Relaxed structures from a DFT study of Cr on C's site in Si2CN4 (Aea2)

They can include metastable forms and reference structures, such as a clean host or a free molecule. Learned potentials proposed many of the starting structures, and made any amorphous part.

A periodic cell (C11CrN48Si24, charge +2), relaxed in r2SCAN with forces of up to 0.13 eV/Å left:
84
Lattice="10.9346 0 0 5.4673 -6.963 -7.2743 5.4673 6.963 -7.2743" pbc="T T T"
C 16.357 0.039 -14.296
N 19.797 -0.927 -12.688
C 19.327 0.152 -12.219
N 13.795 -1.152 -11.859
N 18.909 1.197 -11.853
C 13.716 0.051 -11.792
N 13.644 1.256 -11.659
Si 7.694 -4.097 -9.739
Si 13.085 -4.095 -9.692
Si 15.87 -2.882 -9.677
Si 10.373 -2.748 -9.677
Si 16.989 2.719 -9.729
Si 11.447 2.888 -9.677
Si 8.701 4.188 -9.678
Si 14.27 4.176 -9.614
C 16.478 -0.099 -9.462
N 16.753 1.071 -9.532
N 10.634 -1.1 -9.443
C 10.903 0.078 -9.423
N 11.157 1.255 -9.357
N 16.227 -1.272 -9.341
N 17.088 -3.893 -8.948
N 11.602 -3.711 -8.924
N 14.364 -3.275 -8.919
N 8.874 -3.163 -8.917
N 7.527 3.153 -8.935
N 12.95 3.345 -8.929
N 15.724 3.577 -8.943
N 10.227 3.854 -8.941
Si 5.941 -4.254 -7.273
Si 14.198 -2.835 -7.263
Si 7.75 2.716 -7.271
Si 13.099 2.797 -7.3
Si 15.945 3.81 -7.282
Si 10.38 4.189 -7.26
Si 11.414 -4.1 -7.248
Si 8.656 -2.873 -7.235
N 13.429 1.157 -7.196
N 5.596 5.5 -7.159
N 15.999 -5.874 -7.149
C 13.645 -0.026 -7.128
N 8.251 1.117 -7.073
Cr 15.328 6.555 -7.134
N 11.067 -5.731 -7.035
N 13.859 -1.209 -7.021
C 8.196 -0.089 -7.02
N 8.144 -1.293 -6.91
N 10.744 5.808 -6.949
N 7.479 -3.961 -6.508
N 12.954 -3.775 -6.514
N 15.706 -3.238 -6.509
N 10.196 -3.143 -6.482
N 6.201 2.92 -6.488
N 11.625 3.23 -6.529
N 14.413 3.633 -6.541
N 8.874 3.783 -6.51
Si 11.493 2.92 -4.851
Si 14.283 4.205 -4.943
Si 7.678 -4.136 -4.781
Si 13.093 -4.052 -4.839
Si 4.933 -2.817 -4.845
Si 10.378 -2.713 -4.823
Si 5.999 2.765 -4.779
Si 8.718 4.18 -4.843
N 5.304 -1.187 -4.631
N 10.803 -1.097 -4.586
C 11.056 0.086 -4.598
C 5.44 0.003 -4.521
N 11.326 1.263 -4.543
N 5.58 1.194 -4.343
N 6.139 -3.785 -4.085
N 11.588 -3.743 -4.094
N 3.411 -3.167 -4.088
N 7.511 3.193 -4.081
N 12.975 3.482 -4.096
N 10.225 3.794 -4.087
N 4.803 3.862 -4.107
N 8.837 -2.998 -4.047
N 2.676 1.242 -2.438
C 2.743 0.043 -2.32
N 2.815 -1.156 -2.173
N 7.899 1.131 -2.244
C 8.355 0.076 -1.971
N 8.884 -1.016 -1.58

A periodic cell (C11CrN48Si24, atomic moments summing to 1.6 μB), relaxed in r2SCAN with forces of up to 0.23 eV/Å left:
84
Lattice="10.9346 0 0 5.4673 -6.963 -7.2743 5.4673 6.963 -7.2743" pbc="T T T"
C 16.36 0.028 -14.312
Cr 10.399 -0.185 -13.553
N 19.815 -1.004 -12.217
C 19.219 0.063 -11.993
C 13.674 0.018 -11.855
N 13.832 -1.178 -11.823
N 18.741 1.14 -11.804
N 13.517 1.214 -11.811
Si 13.153 -4.159 -9.697
Si 7.685 -4.101 -9.727
Si 10.426 -2.827 -9.711
Si 15.883 -2.849 -9.694
Si 11.428 2.84 -9.72
Si 16.931 2.791 -9.732
Si 14.192 4.128 -9.698
Si 8.697 4.157 -9.713
N 10.795 -1.19 -9.495
C 10.913 0.012 -9.51
C 16.455 -0.043 -9.505
N 16.64 1.145 -9.536
N 11.018 1.213 -9.482
N 16.292 -1.234 -9.427
N 8.906 -3.159 -8.953
N 14.363 -3.181 -8.95
N 7.494 3.178 -8.955
N 12.944 3.181 -8.971
N 15.675 3.655 -8.968
N 10.217 3.815 -8.958
N 11.637 -3.785 -8.947
N 17.1 -3.826 -8.947
Si 11.462 -4.131 -7.272
Si 8.733 -2.817 -7.275
Si 14.193 -2.796 -7.281
Si 7.698 2.771 -7.288
Si 13.11 2.811 -7.301
Si 15.936 3.971 -7.301
Si 10.377 4.17 -7.283
Si 5.962 -4.121 -7.242
C 8.281 -0.01 -7.075
C 13.562 -0.017 -7.072
N 8.28 1.195 -7.106
N 13.451 1.181 -7.06
N 11.023 -5.737 -6.994
N 8.298 -1.212 -6.99
N 13.649 -1.219 -7.025
N 5.65 5.485 -7.027
N 10.766 5.792 -7.013
N 5.331 -5.589 -6.728
N 15.738 -2.992 -6.554
N 14.379 3.711 -6.554
N 7.523 -3.803 -6.545
N 13.002 -3.828 -6.535
N 10.264 -3.126 -6.533
N 6.148 2.902 -6.536
N 11.612 3.213 -6.537
N 8.861 3.812 -6.531
Si 7.658 -4.135 -4.863
Si 13.085 -4.124 -4.855
Si 4.911 -2.803 -4.854
Si 10.375 -2.751 -4.855
Si 11.495 2.886 -4.856
Si 8.723 4.161 -4.851
Si 14.291 4.168 -4.912
Si 6.033 2.737 -4.831
N 10.714 -1.113 -4.599
C 10.999 0.06 -4.607
N 11.298 1.23 -4.563
C 5.441 -0.022 -4.46
N 5.178 -1.195 -4.443
N 5.697 1.152 -4.387
N 6.144 -3.759 -4.116
N 11.596 -3.724 -4.113
N 3.411 -3.246 -4.106
N 8.861 -3.136 -4.115
N 7.532 3.17 -4.099
N 12.981 3.402 -4.103
N 4.814 3.745 -4.113
N 10.237 3.782 -4.103
N 2.661 1.232 -2.363
C 2.738 0.028 -2.316
N 2.832 -1.175 -2.245
C 8.241 -0.013 -2.162
N 8.066 1.18 -2.167
N 8.418 -1.205 -2.087

A periodic cell (C11CrN48Si24, charge -2, atomic moments summing to 1.6 μB), relaxed in r2SCAN with forces of up to 0.28 eV/Å left:
84
Lattice="10.9346 0 0 5.4673 -6.963 -7.2743 5.4673 6.963 -7.2743" pbc="T T T"
C 16.36 0.023 -14.344
Cr 10.307 -0.032 -13.332
C 19.568 0.189 -12.281
N 19.724 -1.113 -12.095
C 13.686 0.059 -11.866
N 13.52 1.252 -11.851
N 13.872 -1.133 -11.8
N 18.661 0.995 -11.789
Si 7.678 -4.118 -9.706
Si 13.158 -4.144 -9.697
Si 10.422 -2.848 -9.734
Si 15.891 -2.835 -9.681
Si 11.428 2.838 -9.725
Si 16.91 2.79 -9.707
Si 8.683 4.121 -9.728
Si 14.192 4.126 -9.683
C 10.921 -0.006 -9.566
N 10.826 -1.209 -9.52
C 16.424 -0.021 -9.451
N 11.03 1.198 -9.546
N 16.284 -1.218 -9.434
N 16.543 1.174 -9.376
N 12.938 3.168 -8.957
N 10.203 3.786 -8.951
N 11.644 -3.782 -8.944
N 17.104 -3.796 -8.927
N 8.918 -3.173 -8.944
N 14.37 -3.184 -8.94
N 7.483 3.172 -8.943
N 15.675 3.702 -8.95
Si 11.48 -4.142 -7.268
Si 8.777 -2.781 -7.278
Si 14.175 -2.83 -7.259
Si 7.678 2.824 -7.271
Si 13.086 2.787 -7.281
Si 15.878 4.055 -7.253
Si 10.373 4.167 -7.28
Si 5.978 -4.088 -7.21
N 10.965 -5.739 -7.053
N 8.45 -1.141 -7.055
C 13.467 -0.065 -7.088
C 8.353 0.058 -7.079
N 13.313 1.127 -7.081
N 10.796 5.784 -7.05
N 13.576 -1.263 -7.043
N 8.287 1.26 -7.041
N 5.435 5.582 -6.969
N 5.529 -5.54 -6.614
N 15.732 -2.943 -6.55
N 13.008 -3.876 -6.526
N 7.534 -3.673 -6.526
N 10.29 -3.134 -6.518
N 6.141 2.967 -6.537
N 11.58 3.193 -6.524
N 14.348 3.622 -6.523
N 8.85 3.866 -6.522
Si 7.65 -4.087 -4.87
Si 14.254 4.207 -4.895
Si 13.11 -4.325 -4.837
Si 4.871 -2.8 -4.844
Si 10.412 -2.801 -4.828
Si 6.034 2.75 -4.845
Si 11.483 2.867 -4.837
Si 8.726 4.199 -4.837
N 10.757 -1.158 -4.564
C 10.966 0.03 -4.589
N 11.174 1.219 -4.561
C 5.46 -0.032 -4.485
N 5.861 1.104 -4.484
N 5.066 -1.169 -4.41
N 11.607 -3.789 -4.099
N 6.157 -3.687 -4.097
N 3.396 -3.293 -4.104
N 8.877 -3.139 -4.1
N 7.527 3.214 -4.093
N 12.976 3.287 -4.09
N 4.781 3.648 -4.094
N 10.235 3.793 -4.091
C 2.718 -0.001 -2.268
N 2.635 1.205 -2.264
N 2.826 -1.203 -2.249
C 8.209 -0.01 -2.186
N 8.071 1.189 -2.191
N 8.33 -1.208 -2.138

A periodic cell (C11CrN48Si24, charge -2, atomic moments summing to 3 μB), relaxed in r2SCAN with forces of up to 0.53 eV/Å left:
84
Lattice="10.9346 0 0 5.4673 -6.963 -7.2743 5.4673 6.963 -7.2743" pbc="T T T"
C 16.457 -0.058 -14.317
Cr 10.315 0.346 -13.376
C 19.48 -0.069 -12.158
N 19.416 1.192 -12.077
N 13.968 -1.228 -11.753
N 19.084 -1.21 -11.803
C 13.743 -0.035 -11.759
N 13.575 1.152 -11.664
N 17.093 2.974 -11.403
Si 14.162 4.029 -9.812
Si 13.111 -4.215 -9.74
Si 7.697 -4.126 -9.654
Si 15.868 -2.924 -9.699
Si 10.42 -2.794 -9.737
Si 16.905 2.743 -9.694
Si 11.431 2.858 -9.733
Si 8.693 4.163 -9.701
N 16.241 -1.285 -9.471
N 10.934 -1.195 -9.519
C 16.433 -0.093 -9.454
C 10.966 0.013 -9.54
N 11.01 1.218 -9.503
N 16.638 1.094 -9.365
N 11.601 -3.825 -8.984
N 14.341 -3.267 -8.973
N 8.896 -3.066 -8.972
N 7.482 3.189 -8.962
N 12.932 3.154 -8.95
N 15.662 3.71 -8.995
N 17.083 -3.87 -8.919
N 10.204 3.784 -8.938
Si 11.474 -4.186 -7.302
Si 14.154 -2.835 -7.314
Si 8.845 -2.626 -7.294
Si 13.125 2.792 -7.289
Si 7.612 2.9 -7.272
Si 10.401 4.102 -7.261
Si 15.799 4.293 -7.326
Si 6.085 -3.975 -7.179
N 13.581 -1.246 -7.17
N 8.904 -0.926 -7.18
C 13.558 -0.041 -7.135
C 8.411 0.169 -7.083
N 13.523 1.16 -7.051
N 15.948 5.926 -7.145
N 11.105 -5.821 -7.034
N 10.885 5.703 -6.996
N 7.947 1.273 -6.935
N 12.992 -3.855 -6.551
N 10.288 -3.216 -6.552
N 15.675 -3.014 -6.554
N 6.11 3.288 -6.559
N 7.525 -3.291 -6.515
N 11.586 3.072 -6.525
N 8.869 3.83 -6.522
N 14.31 3.755 -6.525
N 6.233 -5.325 -6.191
Si 7.417 -4.355 -5.08
Si 13.187 -4.24 -4.874
Si 5.957 2.889 -4.907
Si 14.137 4.15 -4.863
Si 10.366 -2.995 -4.843
Si 4.872 -2.745 -4.845
Si 11.475 2.68 -4.843
Si 8.748 4.118 -4.828
N 5.564 1.265 -4.655
C 10.985 -0.169 -4.586
C 5.355 0.081 -4.623
N 11.163 1.031 -4.598
N 10.822 -1.363 -4.522
N 5.125 -1.098 -4.531
N 8.846 -3.359 -4.175
N 6.121 -3.642 -4.078
N 3.354 -3.145 -4.105
N 12.971 3.113 -4.079
N 7.48 3.177 -4.129
N 10.241 3.628 -4.091
N 4.747 3.832 -4.129
N 8.285 -1.276 -2.369
C 8.151 -0.085 -2.317
N 7.993 1.116 -2.23
N 2.862 -1.171 -2.133
C 2.776 0.032 -2.134
N 2.724 1.239 -2.088

A periodic cell (C11CrN48Si24, charge -4), relaxed in r2SCAN with forces of up to 0.31 eV/Å left:
84
Lattice="10.9346 0 0 5.4673 -6.963 -7.2743 5.4673 6.963 -7.2743" pbc="T T T"
C 16.416 -0.052 -14.319
Cr 12.121 -0.021 -14.29
C 13.335 0.023 -12.652
N 13.745 -1.086 -12.011
N 13.578 1.199 -12.031
C 19.146 0.015 -11.869
N 19.271 -1.188 -11.832
N 19.005 1.215 -11.83
Si 13.128 -4.135 -9.723
Si 10.392 -2.839 -9.71
Si 15.825 -2.787 -9.722
Si 11.434 2.824 -9.728
Si 16.917 2.835 -9.703
Si 14.181 4.122 -9.714
Si 7.651 -4.251 -9.634
Si 8.669 4.345 -9.617
N 10.836 -1.217 -9.491
C 10.979 -0.02 -9.509
C 16.342 0.023 -9.482
N 16.611 1.194 -9.478
N 16.095 -1.15 -9.397
N 11.116 1.176 -9.444
N 17.064 -3.668 -8.967
N 8.875 -3.128 -8.976
N 7.474 3.198 -8.964
N 10.213 3.754 -8.963
N 11.61 -3.812 -8.944
N 14.319 -3.175 -8.944
N 12.936 3.208 -8.944
N 15.655 3.711 -8.941
Si 11.467 -4.193 -7.267
Si 5.972 -4.062 -7.28
Si 8.755 -2.795 -7.299
Si 14.163 -2.8 -7.274
Si 7.636 2.814 -7.299
Si 13.108 2.852 -7.27
Si 10.347 4.111 -7.295
Si 15.926 4.1 -7.254
N 13.637 -1.191 -7.065
C 8.375 0.032 -7.116
C 13.584 0.014 -7.08
N 8.114 1.2 -7.148
N 11.174 -5.829 -7.017
N 5.622 -5.631 -6.962
N 8.687 -1.127 -7.033
N 13.519 1.218 -7.038
N 5.733 5.524 -7.019
N 10.821 5.715 -7.012
N 12.975 -3.795 -6.51
N 7.453 -3.539 -6.528
N 10.242 -3.248 -6.523
N 15.675 -3.032 -6.526
N 6.087 2.909 -6.529
N 11.586 3.159 -6.518
N 8.859 3.736 -6.534
N 14.339 3.8 -6.526
Si 7.65 -4.208 -4.922
Si 10.362 -2.843 -4.854
Si 8.651 4.314 -4.893
Si 13.145 -4.108 -4.816
Si 4.898 -2.787 -4.833
Si 6.001 2.785 -4.828
Si 11.425 2.842 -4.824
Si 14.173 4.127 -4.84
N 5.337 -1.174 -4.572
N 10.772 -1.202 -4.639
C 10.898 -0.001 -4.63
N 11.01 1.201 -4.59
C 5.489 0.013 -4.477
N 5.679 1.195 -4.333
N 6.119 -3.77 -4.115
N 11.603 -3.78 -4.106
N 8.846 -3.159 -4.115
N 3.375 -3.088 -4.066
N 7.503 3.211 -4.106
N 12.957 3.155 -4.085
N 4.763 3.767 -4.112
N 10.199 3.835 -4.123
N 8.363 -1.195 -2.163
C 8.216 0.001 -2.201
N 8.061 1.198 -2.198
N 2.575 1.192 -1.983
N 2.945 -1.088 -1.921
C 2.394 0.008 -1.367

A periodic cell (C11CrN48Si24, charge -4, atomic moments summing to 1.7 μB), relaxed in r2SCAN with forces of up to 0.33 eV/Å left:
84
Lattice="10.9346 0 0 5.4673 -6.963 -7.2743 5.4673 6.963 -7.2743" pbc="T T T"
Cr 20.602 0.026 -14.265
C 16.384 0.054 -14.328
C 19.418 -0.031 -12.528
N 19.227 -1.214 -11.935
C 13.668 0.007 -11.871
N 18.975 1.067 -11.922
N 13.829 -1.19 -11.835
N 13.532 1.207 -11.826
Si 7.687 -4.111 -9.707
Si 10.44 -2.814 -9.728
Si 15.889 -2.823 -9.699
Si 16.975 2.796 -9.717
Si 11.484 2.858 -9.723
Si 8.743 4.144 -9.73
Si 14.232 4.242 -9.651
Si 13.194 -4.304 -9.635
N 10.788 -1.168 -9.455
N 16.157 -1.173 -9.486
C 10.911 0.031 -9.529
C 16.454 -0.009 -9.472
N 11.043 1.23 -9.523
N 16.721 1.159 -9.372
N 11.659 -3.747 -8.955
N 14.391 -3.19 -8.958
N 12.993 3.163 -8.973
N 15.735 3.677 -8.961
N 17.147 -3.699 -8.942
N 8.937 -3.186 -8.946
N 7.548 3.193 -8.948
N 10.259 3.813 -8.95
Si 11.523 -4.107 -7.288
Si 8.763 -2.836 -7.271
Si 14.245 -2.816 -7.288
Si 7.708 2.813 -7.278
Si 13.116 2.799 -7.301
Si 15.913 4.106 -7.267
Si 10.404 4.19 -7.274
Si 5.942 -4.136 -7.247
N 13.732 -1.212 -7.093
C 8.305 0.005 -7.087
C 13.482 -0.04 -7.119
N 13.173 1.122 -7.093
N 8.261 1.21 -7.088
N 11.042 -5.713 -7.008
N 8.363 -1.2 -7.029
N 10.723 5.827 -7.038
N 5.236 -5.529 -6.901
N 5.331 5.638 -6.879
N 7.54 -3.785 -6.534
N 13.026 -3.77 -6.535
N 10.293 -3.143 -6.523
N 15.798 -2.892 -6.547
N 6.193 3.024 -6.536
N 11.627 3.247 -6.522
N 14.411 3.549 -6.53
N 8.898 3.812 -6.514
Si 13.211 -4.311 -4.88
Si 7.695 -4.114 -4.853
Si 14.234 4.193 -4.918
Si 4.934 -2.776 -4.848
Si 10.449 -2.834 -4.828
Si 6.045 2.799 -4.843
Si 11.506 2.848 -4.85
Si 8.733 4.134 -4.822
N 10.867 -1.195 -4.593
C 10.966 0.008 -4.63
N 5.647 1.181 -4.551
N 11.077 1.211 -4.636
C 5.45 -0.001 -4.484
N 5.216 -1.177 -4.359
N 11.671 -3.825 -4.121
N 6.184 -3.726 -4.114
N 3.44 -3.228 -4.109
N 8.921 -3.154 -4.094
N 7.561 3.126 -4.072
N 13.028 3.15 -4.116
N 4.816 3.759 -4.108
N 10.27 3.794 -4.107
N 2.89 -1.184 -2.223
C 2.726 0.011 -2.206
N 2.573 1.206 -2.15
N 8.372 -1.166 -2.094
N 7.966 1.1 -2.003
C 8.533 0.009 -1.495

A periodic cell (C11CrN48Si24, charge -4, atomic moments summing to 3 μB), relaxed in r2SCAN with forces of up to 0.17 eV/Å left:
84
Lattice="10.9346 0 0 5.4673 -6.963 -7.2743 5.4673 6.963 -7.2743" pbc="T T T"
C 16.399 0.076 -14.312
Cr 20.534 0.103 -14.216
C 19.154 -0.031 -12.201
N 13.795 -1.181 -11.851
C 13.682 0.023 -11.872
N 13.583 1.225 -11.811
N 18.924 1.167 -11.837
N 19.099 -1.208 -11.733
Si 7.745 -4.034 -9.782
Si 10.467 -2.797 -9.738
Si 15.926 -2.794 -9.693
Si 11.478 2.858 -9.742
Si 16.983 2.869 -9.7
Si 8.774 4.204 -9.734
Si 13.213 -4.3 -9.632
C 10.88 0.057 -9.575
N 10.909 1.264 -9.609
Si 14.195 4.251 -9.624
N 10.844 -1.146 -9.478
C 16.449 0.04 -9.463
N 16.174 -1.131 -9.426
N 16.698 1.22 -9.425
N 17.193 -3.692 -8.977
N 14.417 -3.184 -8.968
N 8.965 -3.126 -8.95
N 13 3.086 -8.987
N 7.568 3.248 -8.956
N 10.288 3.861 -8.962
N 11.684 -3.724 -8.948
N 15.749 3.764 -8.929
Si 6.042 -4.274 -7.311
Si 11.514 -4.082 -7.287
Si 14.286 -2.862 -7.292
Si 8.774 -2.803 -7.279
N 12.797 0.874 -7.327
Si 13.047 2.579 -7.33
Si 7.743 2.859 -7.289
Si 10.444 4.206 -7.279
C 13.381 -0.173 -7.171
Si 15.739 3.868 -7.203
N 5.619 -5.828 -7.129
C 8.309 0.037 -7.094
N 8.26 1.243 -7.121
N 11.03 -5.686 -6.988
N 8.366 -1.166 -7.016
N 13.941 -1.223 -6.972
N 10.771 5.843 -7.013
N 15.804 -3.139 -6.557
N 7.586 -3.781 -6.53
N 13.026 -3.768 -6.526
N 10.307 -3.093 -6.514
N 14.413 3.003 -6.476
N 6.246 3.104 -6.526
N 11.635 3.226 -6.542
N 8.929 3.848 -6.517
N 15.352 5.26 -6.373
Si 14.396 4.318 -5.131
Si 13.183 -4.192 -4.855
Si 7.734 -4.1 -4.852
Si 4.978 -2.814 -4.892
Si 10.438 -2.753 -4.822
Si 6.079 2.813 -4.827
Si 11.566 2.92 -4.843
Si 8.763 4.153 -4.818
N 10.835 -1.117 -4.594
C 5.518 -0.008 -4.595
C 10.966 0.086 -4.608
N 5.731 1.172 -4.593
N 11.109 1.282 -4.589
N 5.281 -1.19 -4.55
N 13.074 3.251 -4.16
N 6.212 -3.735 -4.125
N 11.673 -3.724 -4.099
N 3.471 -3.189 -4.117
N 8.934 -3.125 -4.071
N 7.607 3.121 -4.072
N 4.848 3.761 -4.1
N 10.31 3.872 -4.113
C 2.796 0.078 -2.261
N 2.919 -1.129 -2.233
N 2.687 1.274 -2.248
N 8.301 -1.161 -2.092
N 7.958 1.111 -1.955
C 8.486 -0.005 -1.454

A periodic cell (C11CrN48Si24, charge -3, atomic moments summing to 0.8 μB), relaxed in r2SCAN with forces of up to 0.21 eV/Å left:
84
Lattice="10.9346 0 0 5.4673 -6.963 -7.2743 5.4673 6.963 -7.2743" pbc="T T T"
Cr 12.143 -0.031 -14.325
C 16.422 -0.045 -14.308
C 13.317 0.011 -12.555
N 13.731 -1.105 -11.987
N 13.529 1.187 -11.981
C 19.153 0.025 -11.867
N 19.281 -1.176 -11.833
N 19.014 1.225 -11.83
Si 7.649 -4.216 -9.655
Si 13.128 -4.139 -9.714
Si 10.392 -2.838 -9.708
Si 15.823 -2.781 -9.721
Si 11.43 2.821 -9.718
Si 16.922 2.834 -9.704
Si 14.177 4.123 -9.707
Si 8.681 4.314 -9.629
N 10.821 -1.214 -9.477
C 10.96 -0.016 -9.489
C 16.353 0.024 -9.477
N 16.624 1.194 -9.473
N 16.105 -1.149 -9.396
N 11.089 1.181 -9.424
N 17.067 -3.674 -8.967
N 8.877 -3.146 -8.965
N 7.478 3.208 -8.955
N 10.217 3.768 -8.954
N 11.61 -3.807 -8.942
N 14.322 -3.173 -8.942
N 12.937 3.197 -8.942
N 15.66 3.715 -8.944
Si 11.47 -4.184 -7.265
Si 5.971 -4.066 -7.285
Si 8.751 -2.801 -7.288
Si 14.168 -2.797 -7.271
Si 7.634 2.812 -7.292
Si 13.118 2.852 -7.267
Si 10.356 4.114 -7.283
Si 15.921 4.096 -7.263
N 13.675 -1.183 -7.052
C 8.342 0.024 -7.104
C 13.615 0.022 -7.066
N 8.087 1.195 -7.13
N 5.77 5.526 -7.065
N 11.167 -5.82 -7.01
N 5.633 -5.663 -7.016
N 8.64 -1.139 -7.026
N 13.546 1.226 -7.021
N 10.798 5.726 -6.995
N 12.974 -3.785 -6.509
N 7.458 -3.583 -6.526
N 10.241 -3.243 -6.52
N 15.68 -3.064 -6.519
N 6.087 2.939 -6.522
N 11.592 3.159 -6.519
N 8.859 3.742 -6.532
N 14.344 3.819 -6.527
Si 7.644 -4.197 -4.904
Si 10.365 -2.836 -4.852
Si 8.651 4.286 -4.886
Si 13.143 -4.105 -4.819
Si 4.902 -2.79 -4.829
Si 5.996 2.784 -4.823
Si 11.422 2.844 -4.828
Si 14.175 4.143 -4.839
N 5.348 -1.181 -4.582
N 10.764 -1.195 -4.634
C 10.894 0.006 -4.624
N 11.011 1.207 -4.579
C 5.492 0.008 -4.492
N 5.671 1.192 -4.351
N 6.12 -3.778 -4.11
N 11.605 -3.773 -4.104
N 8.848 -3.169 -4.11
N 3.377 -3.091 -4.066
N 7.5 3.208 -4.099
N 12.951 3.175 -4.09
N 4.762 3.774 -4.111
N 10.197 3.841 -4.123
N 8.365 -1.197 -2.159
C 8.216 -0.001 -2.198
N 8.059 1.195 -2.195
N 2.566 1.189 -2.083
N 2.955 -1.088 -1.986
C 2.393 0.01 -1.523

A periodic cell (C11CrN48Si24, charge -3, atomic moments summing to 2.3 μB), relaxed in r2SCAN with forces of up to 0.51 eV/Å left:
84
Lattice="10.9346 0 0 5.4673 -6.963 -7.2743 5.4673 6.963 -7.2743" pbc="T T T"
C 16.367 0.015 -14.36
Cr 10.229 -0.018 -13.278
C 19.515 0.176 -12.232
N 19.565 -1.137 -12
C 13.698 0.067 -11.879
N 13.538 1.26 -11.869
N 13.91 -1.12 -11.79
N 18.606 0.997 -11.736
Si 10.421 -2.85 -9.756
Si 7.675 -4.126 -9.707
Si 13.159 -4.133 -9.712
Si 15.891 -2.827 -9.683
Si 11.438 2.841 -9.732
Si 16.901 2.806 -9.699
Si 8.689 4.113 -9.732
Si 14.193 4.128 -9.688
C 10.936 -0.007 -9.588
N 10.83 -1.21 -9.547
C 16.401 -0.004 -9.458
N 11.065 1.194 -9.542
N 16.271 -1.202 -9.448
N 16.502 1.192 -9.371
N 8.925 -3.183 -8.959
N 12.94 3.175 -8.955
N 15.682 3.745 -8.951
N 11.65 -3.773 -8.95
N 17.103 -3.789 -8.942
N 14.365 -3.177 -8.942
N 7.483 3.175 -8.948
N 10.205 3.772 -8.949
Si 11.484 -4.14 -7.275
Si 8.779 -2.776 -7.298
Si 14.174 -2.836 -7.256
Si 7.674 2.818 -7.277
Si 13.105 2.797 -7.28
Si 10.368 4.157 -7.28
Si 5.967 -4.123 -7.213
Si 15.919 4.099 -7.228
N 10.976 -5.746 -7.086
N 8.511 -1.121 -7.096
C 13.455 -0.069 -7.095
C 8.425 0.078 -7.119
N 13.316 1.126 -7.09
N 8.38 1.281 -7.084
N 10.798 5.777 -7.057
N 13.544 -1.271 -7.048
N 5.573 5.531 -6.779
N 5.585 -5.543 -6.561
N 15.731 -2.931 -6.556
N 6.13 2.864 -6.562
N 13.009 -3.891 -6.527
N 7.526 -3.626 -6.534
N 10.286 -3.143 -6.526
N 11.586 3.191 -6.532
N 14.361 3.635 -6.526
N 8.841 3.874 -6.524
Si 7.625 -4.091 -4.895
Si 4.859 -2.8 -4.852
Si 6.035 2.736 -4.862
Si 14.248 4.211 -4.895
Si 13.097 -4.337 -4.831
Si 10.402 -2.808 -4.835
Si 11.484 2.862 -4.843
Si 8.731 4.212 -4.842
N 10.741 -1.161 -4.582
C 10.938 0.028 -4.603
N 11.134 1.219 -4.573
C 5.463 -0.034 -4.455
N 5.048 -1.165 -4.405
N 5.882 1.096 -4.425
N 11.604 -3.768 -4.092
N 6.152 -3.664 -4.096
N 3.387 -3.298 -4.108
N 8.871 -3.146 -4.108
N 7.526 3.226 -4.108
N 12.983 3.235 -4.101
N 4.777 3.626 -4.105
N 10.243 3.795 -4.096
N 2.839 -1.211 -2.245
N 8.314 -1.199 -2.168
C 2.714 -0.01 -2.249
C 8.213 0.001 -2.2
N 2.618 1.194 -2.232
N 8.088 1.203 -2.198

A periodic cell (C11CrN48Si24, charge -1, atomic moments summing to 0.8 μB), relaxed in r2SCAN with forces of up to 0.28 eV/Å left:
84
Lattice="10.9346 0 0 5.4673 -6.963 -7.2743 5.4673 6.963 -7.2743" pbc="T T T"
C 16.361 0.031 -14.328
Cr 10.327 -0.098 -13.335
C 19.526 0.164 -12.397
N 19.937 -1.048 -12.048
N 18.688 1 -11.915
N 13.849 -1.156 -11.805
C 13.695 0.043 -11.838
N 13.546 1.239 -11.795
Si 13.147 -4.165 -9.7
Si 7.691 -4.121 -9.699
Si 15.901 -2.887 -9.663
Si 10.424 -2.835 -9.701
Si 16.919 2.749 -9.718
Si 11.425 2.839 -9.718
Si 8.689 4.122 -9.736
Si 14.178 4.111 -9.706
N 10.838 -1.206 -9.464
C 10.92 -0.002 -9.527
N 11.007 1.202 -9.545
N 16.353 -1.28 -9.404
C 16.484 -0.081 -9.444
N 16.619 1.115 -9.407
N 7.479 3.184 -8.951
N 12.936 3.162 -8.952
N 15.656 3.637 -8.975
N 10.205 3.797 -8.951
N 17.094 -3.9 -8.906
N 11.635 -3.798 -8.946
N 8.904 -3.152 -8.933
N 14.365 -3.202 -8.947
Si 11.46 -4.132 -7.27
Si 8.763 -2.762 -7.264
Si 14.185 -2.835 -7.274
Si 13.09 2.792 -7.274
Si 7.663 2.867 -7.274
Si 15.813 4.086 -7.32
Si 10.384 4.174 -7.279
Si 6.007 -4.157 -7.177
N 16.017 5.736 -7.25
C 13.553 -0.043 -7.071
N 13.389 1.149 -7.053
N 10.957 -5.729 -7.024
N 13.694 -1.237 -7.035
N 8.387 -1.133 -7.015
C 8.248 0.064 -7.036
N 8.121 1.262 -6.994
N 10.815 5.789 -7.035
N 12.989 -3.84 -6.541
N 7.552 -3.715 -6.519
N 10.287 -3.105 -6.522
N 15.726 -3.056 -6.55
N 6.143 3.179 -6.53
N 11.586 3.188 -6.521
N 14.335 3.674 -6.506
N 8.864 3.862 -6.52
N 5.621 -5.61 -6.437
Si 13.102 -4.293 -4.873
Si 7.667 -4.109 -4.856
Si 4.883 -2.822 -4.85
Si 6.025 2.785 -4.86
Si 14.287 4.215 -4.865
Si 10.42 -2.79 -4.83
Si 11.497 2.871 -4.833
Si 8.734 4.176 -4.828
N 5.78 1.128 -4.652
C 5.428 -0.024 -4.605
C 11.02 0.029 -4.572
N 5.073 -1.172 -4.502
N 10.788 -1.156 -4.542
N 11.265 1.212 -4.548
N 11.606 -3.812 -4.109
N 6.169 -3.696 -4.092
N 3.402 -3.317 -4.108
N 8.886 -3.141 -4.114
N 7.524 3.187 -4.099
N 12.976 3.367 -4.073
N 4.794 3.673 -4.07
N 10.237 3.767 -4.079
N 2.832 -1.198 -2.278
C 2.759 0.007 -2.315
N 2.705 1.215 -2.327
N 8.329 -1.226 -2.165
C 8.194 -0.03 -2.2
N 8.045 1.168 -2.188
